## K2YBiS4 (No. 10)
evGW0@PBEsol results
calculated smallest direct gap: 3.319 eV

## In2ZnGeN4 (No. 6), in the unit cell of In2ZnSnN4
HSE06 results
calculated smallest direct gap: 0.768 eV

## MoN2 (P-6m2), +0.75% biaxial strain in the (0001) plane
HSE06 results
calculated smallest direct gap: 1.739 eV

## As2SSe2 (R-3m)
HSE06+D3 results
calculated smallest direct gap: 0.961 eV

## PdP2O6 (No. 53), uniaxially strained by -1.5% along [100]
HSE06 results
calculated smallest direct gap: 4.133 eV
energy relative to the unstrained cell: 1.190 meV/atom
uniaxial stress, positive in tension: -1.739 GPa

## AsAt3 (No. 148), at p = 1.5 GPa
rVV10 results
calculated smallest direct gap: 1.211 eV

## Ba2SrSeO6 (No. 225)
DD-RSH-CAM results
calculated smallest direct gap: 6.337 eV

## ilmenite CdSnO3 (No. 148), under uniaxial strain of +1.5% in the [11-20] direction, other dimensions fixed
evGW0@r2SCAN results
calculated smallest direct gap: 2.629 eV
experiment: unstrained CdSnO3 (ilmenite, R-3): band gap 3.07 eV

## LaLuTa2O8 (No. 5)
HSE06 results
calculated smallest direct gap: 5.868 eV

## MgMoN2 (P63/mmc), at 12 GPa
HSE06 results
calculated smallest direct gap: 2.409 eV

## ScInGaN3 (No. 156), at p = 3 GPa
QSGW results
calculated smallest direct gap: 3.278 eV

## LaSbO4 (I41/a)
HSE06 results
calculated smallest direct gap: 4.680 eV

## CsI (No. 194)
PBEsol results
calculated smallest direct gap: 3.863 eV
experiment: CsI (Pm-3m): band gap 6.37 eV

## ZnGa2SiN4 (No. 25)
HSE12 results
calculated smallest direct gap: 2.949 eV

## Li2HgSiSSe3 (Cm)
HSE06 results
calculated smallest direct gap: 2.410 eV

## h-MgO
HSE06 results
calculated smallest direct gap: 4.982 eV
experiment: MgO (rock salt, Fm-3m): band gap 7.83 eV

## NaIF6 (No. 148)
r2SCAN results
calculated smallest direct gap: 4.151 eV

## CsPbO6I (P312)
PBE0+SOC results
calculated smallest direct gap: 4.038 eV
shear modulus (Hill average): 18.59 GPa
Young's modulus (Hill average): 49.11 GPa
elastic constant C11: 126.6 GPa
elastic constant C12: 74.88 GPa
elastic constant C13: 14.72 GPa

## In6P5Sb (No. 21), in the unit cell of In6P5As
r2SCAN results
calculated smallest direct gap: 0.804 eV
experiment: In6P5Sb (alloy, F-43m): band gap 1.03 eV (film, 10 K, fit to optical absorption spectrum)

## In3Al3P5As (No. 8)
HISS results
calculated smallest direct gap: 2.634 eV
hole mass (harmonic mean over directions): 0.350 m_e

## OsGaAl (No. 107)
AM05 results
remark: doubtful: the gap is so narrow that the bands may be crossed or inverted
calculated smallest direct gap: 1.181 eV

## Li2AgBiS4 (No. 121)
DD-RSH-CAM results
calculated smallest direct gap: 1.527 eV

## PbZnSe2 (No. 186)
HISS results
calculated smallest direct gap: 2.096 eV

## BaPb2S3 (No. 164)
HSE06 results
calculated smallest direct gap: 1.858 eV

## ordered LiCl0.75Br0.25 (No. 221), (001) biaxial strain, ε = +2.4%
WC results
calculated smallest direct gap: 5.679 eV

## Mg3Ga2O6 (No. 160), -2.4% equibiaxial strain in (0001), other strain components zero
evGW0@r2SCAN results
calculated smallest direct gap: 5.434 eV

## MgBeZn2Te4 (No. 156)
HSE06 results
calculated smallest direct gap: 2.613 eV

## LaAlBr6 (No. 225)
GW (G0W0 from HSE06) results
calculated smallest direct gap: 5.267 eV

## Pb2LaTaO6 (No. 148)
PBEsol results
calculated smallest direct gap: 2.754 eV

## α-AgGaO2 (No. 166), uniaxially strained by -2% along [0001]
B3LYP results
calculated smallest direct gap: 4.043 eV
experiment: unstrained AgGaO2 (Pna21): band gap 2.2 eV (powder)

## Mg2ZnCdPt2O8 (Imm2), +1% uniaxial strain along [010], other dimensions held
mBJ results
calculated smallest direct gap: 2.399 eV

## Cs2NaAuO (No. 123)
r2SCAN results
calculated smallest direct gap: 0.950 eV